UFe4Al8 (I4/mmm): theory against experiment

Lattice constant c. In the lab it is 5.039 Å (ThMn12 type), 5.03 Å (295 K) and 5.036 Å (ThMn12 type). Calculations give 4.947 Å with PBEsol.

Density. In the lab it is 5.85 g/cm³ (ThMn12 type). Calculations give 6.168 g/cm³ with PBEsol, 5.94 g/cm³ with PBE and 5.88 g/cm³ with r2SCAN.

Lattice constant a. In the lab it is 8.736 Å (295 K), 8.749 Å (ThMn12 type) and 8.732 Å (ThMn12 type). Calculations give 8.586 Å with PBEsol.